Simulation summary

monoclinic LaSe6Y5 (C2/m) by r2SCAN -> atomic volume 25 A^3/atom
tetragonal CrGaRh2 (I4/mmm) by r2SCAN -> resistivity × MFP, worst axis 41.8 ×10⁻¹⁶ Ω m²
tetragonal GeVZr (P4/nmm) by r2SCAN -> average imaginary part of the interband relative permittivity (800–2500 nm) 31
rhombohedral Br12RhY7 (R-3) by HSE06 -> calculated bandgap 0.5 eV
hexagonal PtYZn (P-62m) by r2SCAN -> minimum platinum–zinc bond distance d_min 2.64 Å, minimum yttrium–platinum bond distance d_min 2.93 Å
NbV3Ga2C2 (P3m1) by r2SCAN -> bare conduction-electron plasma energy Ep 3.84 eV, minimum principal-axis bare plasma energy ħω_p,min 2.41 eV, lowest plasmon energy ħω_pl 18.59 eV, solar absorptance of an opaque sample 47 %, T_vis of a 10 nm film 21 %, hyperbolic bandwidth 0.00 eV
monoclinic Nb5S2Se2 (C2/m) by r2SCAN -> average Bader volume of Nb 14.8 Å^3, average Bader volume of Se 24.0 Å^3, average Bader volume of S 20.3 Å^3
trigonal CaCl6KV (P-31c) by HSE06 -> calculated bandgap 3.0 eV
orthorhombic AlCa2O5Rh (Cmc2_1) by r2SCAN -> atomic volume 11 A^3/atom
Ni3Zn5 (Cmmm) by r2SCAN -> imaginary dielectric function ε2 (interband only) at 3 eV 15, imaginary dielectric function ε2 (interband only) at 5 eV 8.7
rhombohedral IrO3 (iridium trioxide) (R-3c) by r2SCAN -> reflectance dip wavelength 600 nm, reflectance at the dip 39 %
orthorhombic AlCl2CrO2 (Pmm2) by HSE06 -> largest unsigned sphere-projected magnetic moment among chromium sites 2.44 Bohr magnetons
orthorhombic CrLa2O7Sb (Imma) by r2SCAN+U -> minimum antimony–oxygen bond distance d_min 1.99 Å, minimum chromium–oxygen bond distance d_min 2.05 Å, minimum lanthanum–oxygen bond distance d_min 2.27 Å
C15H16ClNO2S (P-1) by r2SCAN+rVV10 -> effective hole mass along a direction 6 degrees from the crystallographic b axis 15 m₀, hole effective mass along a direction 18° from [10−1] 35 m₀
cubic Bi4Ni3Zr3 (I-43d) by r2SCAN -> slope of Eg versus pressure 2.6 meV/GPa, calculated derivative of the band gap with respect to ln V -0.29 eV, calculated logarithmic volume derivative of the minimum direct bandgap -1.18 eV, hydrostatic bulk modulus 113 GPa
orthorhombic Cu5GePt2 (Pbam) by r2SCAN -> Re εr at 633 nm wavelength -9.1, optical dielectric constant (imaginary part, 633 nm) 16
trigonal Rh2S9Ti4 (P-3c1) by r2SCAN -> density of states at the Fermi energy 0.45 per eV per atom
monoclinic Ba3O7U2 (C2) by HSE06 -> calculated bandgap 1.6 eV
K3AuSe13 (P2/c) by r2SCAN+rVV10 -> atomic volume 29 A^3/atom [lab value: volume = 29.25 Å³/atom (diffraction)]
tetragonal Nb5W4 (I4/mmm) by r2SCAN -> nearest-neighbour W–W distance 2.75 Å, minimum niobium–tungsten bond distance d_min 2.77 Å
chantalite (Al2CaH4O8Si) by r2SCAN -> shear modulus 64.8 GPa, Young's modulus (Y) 161 GPa, Poisson ratio 0.24, crystal density 2.98 g/cm^3, hydrostatic bulk modulus 102 GPa, universal elastic anisotropy index 0.10 [lab value: density = 2.97 g/cm³ (chantalite, X-ray density from cell)]
monoclinic FeLi2O7P2 (P2_1) by r2SCAN+U -> enthalpy of formation -2.4 eV/atom
tetragonal Co2YZr2 (I4/mmm) by r2SCAN -> yttrium 4d density of states at the Fermi energy per eV per yttrium atom 0.49, zirconium 4d density of states at the Fermi energy per eV per zirconium atom 0.47, cobalt 3d density of states at the Fermi energy per eV per cobalt atom 0.38
hexagonal CHfSbTi (P-6m2) by r2SCAN -> density of states at the Fermi energy 0.55 per eV per atom